Calculated properties

We ran DFT (LDA) on Ir5Ru (C2/m, no. 12) (-3.6% uniaxial strain along [001]) and found that its cell volume per atom is 13.6 Å^3/atom.

We ran DFT (LDA) on ordered AlSe0.5S0.5 (Pmn2_1, no. 31) (remark: doubtful: it relaxed to a cell whose proportions differ from the given one's by over 8%) and found that its cell volume per atom is 23.0 Å^3/atom.

When Nb3Zr (Cmmm, no. 65) (+1.2% biaxial strain in the (001) plane) is calculated with ADP (force field) (remark: doubtful: it relaxed to a cell whose proportions differ from the given one's by over 8%), the cell volume per atom is 19.1 Å^3/atom.

When Al2PBi (R3m, no. 160) (+0.75% biaxial strain in the (11-20) plane) is calculated with DFT (PBE), the cell volume per atom is 26.7 Å^3/atom.

When VSi5C6 (P3m1) is calculated with DFT (PBE), the cell volume per atom is 10.7 Å^3/atom.

When Ge2SiN4 (Pm, no. 6) is calculated with DFT (LDA), the cell volume per atom is 11.5 Å^3/atom.

When PdPtTi2Si2 (Pmn2_1, no. 31) (+3% biaxial strain in the (100) plane) is calculated with DFT (PBE), the cell volume per atom is 15.4 Å^3/atom.

We ran SevenNet-0+D3(BJ) (machine-learned potential) on PbGeO3 (lead metagermanate) (Pm-3m, no. 221) (-2% uniaxial strain along [001]) and found that its cell volume per atom is 11.5 Å^3/atom. As measured, unstrained PbGeO3 (R-3) has a volume of 17.08 Å³/atom (293 K, diffraction).